DFT results

3C-SiC in F-43m, +2% uniaxial strain along [110] by PBE+D3 (remark: doubtful) -> hole mass (harmonic mean over directions) 0.494 m_e, energy relative to the unstrained cell 5.614 meV/atom, uniaxial stress, positive in tension 8.579 GPa [experiment: unstrained SiC (3C, F-43m): hole mass 0.45 m_e]
rock-salt HfB in Fm-3m by DFT (r2SCAN) -> electron-phonon coupling constant λ 0.473, electrons' mean free path at 300 K 8.047 nm
Sr3PbTe4 in Pm-3m by PET-OMAD-S (machine-learned potential) -> bulk modulus 35 GPa
MgZnO2 in P-4m2, +2% biaxial strain in the (100) plane by PBE+rVV10L -> hole mass (harmonic mean over directions) 0.773 m_e, energy relative to the unstrained cell 6.269 meV/atom, mean in-plane stress, positive in tension 4.267 GPa
cubic BAs, -1.5% biaxial strain in the (001) plane by GFN1-xTB (tight binding) -> volume 12.8 Å³/atom [experiment: unstrained BAs (F-43m): volume 13.63 Å³/atom (diffraction)]
α-Ti in P63/mmc, at 6 GPa by GFN1-xTB (tight binding) (remark: without LO-TO splitting) -> highest zone-center phonon 319 cm-1
β-LiAl in Fd-3m, +1% biaxial strain in the (001) plane by DFT (PBE) -> volume 16.2 Å³/atom
rock-salt LiCl in Fm-3m, -1.5% biaxial strain in the (110) plane by GW (G0W0@PBE) -> calculated band gap 9.00 eV [experiment: unstrained LiCl (NaCl structure, Fm-3m): band gap 9.4 eV]
L12 LuPt3 in Pm-3m by DFT (r2SCAN) -> volume 16.7 Å³/atom [experiment: volume 16.33 Å³/atom (diffraction)]
RhCuAl2 in P3m1 by DFT (PBEsol) -> resistivity at 300 K 11.2 μΩ cm
Si2As2O in Cmc2_1 by DFT (PBEsol) -> hole mass (harmonic mean over directions) 0.601 m_e, shear modulus (Hill average) 29.86 GPa, Young's modulus (Hill average) 68.32 GPa, Poisson's ratio (Hill average) 0.144, longitudinal speed of sound in a polycrystal 4.385 km/s
Nb3VN4 in P-6m2 by AM05 -> volume 9.9 Å³/atom